Computed values

C14H8S2 (P21/c) / rVV10 / volume: 10.7 Å³/atom; vs experiment: volume = 11.53 Å³/atom (293 K, diffraction)
C2N5Nb6Zr (Imm2, orthorhombic) / DFT-PBEsol / volume: 10.9 Å³/atom
CClN (Imm2, orthorhombic) / r2SCAN+D3(BJ) (remark: doubtful) / volume: 21.5 Å³/atom; vs experiment: CClN (Pmmn): volume = 21.63 Å³/atom (diffraction)
IrNi3Zr2 (R-3m, rhombohedral) / PET-OMat-S (machine-learned potential) / volume: 14.7 Å³/atom
ScPtAuCu (Pmmm), +2.25% biaxial strain in the (001) plane / DFT-PBEsol / volume: 15.7 Å³/atom
In2NSn (P63/mmc, hexagonal) / SG4 / volume: 19.5 Å³/atom
PtRu2W (Amm2, orthorhombic) / PET-MAD-S 1.6 (machine-learned potential) / volume: 14.5 Å³/atom
Mn4Se8Sn (R-3m, rhombohedral), spins antiparallel between neighbouring (10-10) planes / DFT (r2SCAN) / volume: 23.9 Å³/atom
CoPd2PtSe6 (R-3, rhombohedral) / HISS / volume: 19.2 Å³/atom
Ba2NbO6Sc (Amm2, orthorhombic), biaxially strained by -3% in the (010) plane / PET-OMat-S (machine-learned potential) / volume: 14.1 Å³/atom
Co2FeNPt (P4/mmm, tetragonal), under an applied pressure of 3 GPa / MACE-MPA-0 (machine-learned potential) / volume: 10.7 Å³/atom
MgPb2SeSn3Te5 (Cm, monoclinic) / DFT-PBEsol / volume: 30.4 Å³/atom
cubic antiperovskite Ca3GeO, under an applied pressure of 3 GPa / r2SCAN-L / volume: 19.8 Å³/atom; vs experiment: Ca3GeO (Pm-3m) at ambient pressure: volume = 21.14 Å³/atom (diffraction)
Mn3C (trimanganese carbide) (Pnma, orthorhombic) / DFT (r2SCAN) / volume: 8.9 Å³/atom
SnSiC4P8 (P-43m) / TM / volume: 60.0 Å³/atom
Co3Ge2Nb (P4/mmm, tetragonal) / MACE-MPA-0 (machine-learned potential) / volume: 12.8 Å³/atom
Ni7Pd5Sc2Ti2 (I-42m, tetragonal), biaxially strained by +3% in the (001) plane / DFT (r2SCAN) / volume: 13.7 Å³/atom
PbSeSnTe (Pmm2, orthorhombic) / DFT (r2SCAN) / volume: 31.4 Å³/atom
AuF6Ni (P3, trigonal) / DFT-PBEsol / volume: 13.0 Å³/atom
Se7Te3Ti2V3 (P3m1, trigonal) / r2SCAN+rVV10 / volume: 22.8 Å³/atom
ZnBiP (P3m1) / MACE-MPA-0 (machine-learned potential) / volume: 22.1 Å³/atom
Ba4O10Zr3 (I4/mmm, tetragonal), under an applied pressure of 8 GPa / DFT-PBEsol / volume: 14.7 Å³/atom
Ga2Ru (Fddd, orthorhombic), biaxially strained by +1% in the (001) plane / DFT-PBEsol / volume: 14.1 Å³/atom
C4Hf2SiZr (P3m1, trigonal), ordered P3m1 structure with 20% unlike-atom pairs / hybrid DFT (HSE06) / volume: 14.6 Å³/atom